Calculated properties

Within PET-MAD-S 1.6+D3(BJ) (machine-learned potential), the yttrium aluminum nitride YAl4N5 (R-3m, No. 166) is found to have a volume of 9.4 Å³/atom.

ordered ZnSe0.5S0.5 (P3m1, No. 156) (+1% strain applied along the [11-20] axis) was studied in Stillinger-Weber (force field), where its volume equals 21.4 Å³/atom.

the barium zirconium tin oxide Ba2ZrSnO6 (Fm-3m, No. 225) (at 2 GPa) was studied in PET-OMat-S (machine-learned potential), where its volume equals 14.7 Å³/atom.

the magnesium tin nitride Mg4SnN4 (P-43m, No. 215) was studied in DFT-PBEsol, where its volume equals 13.1 Å³/atom.

In the lab, unstrained SnO2 (P42/mnm) shows a volume of 11.91 Å³/atom (diffraction). anatase-type tin dioxide ((100)-plane biaxial strain: -4.5%) was studied in PET-OMAD-S (machine-learned potential), where its volume equals 12.9 Å³/atom.

Within rSCAN, ordered Si0.5Ge0.25Sn0.25 (R3m, No. 160) (+0.8% strain applied along the [1-100] axis) is found to have a volume of 24.5 Å³/atom.

the lithium manganese vanadium oxide Li2MnV3O8 (R3m, No. 160) (pressure: 2 GPa, input structure: R3m) was studied in MACE-MPA-0 (machine-learned potential), where its volume equals 10.9 Å³/atom.

cubic perovskite BaMoO3 (Pm-3m, No. 221) was studied in DFT (LDA), where its volume equals 12.7 Å³/atom.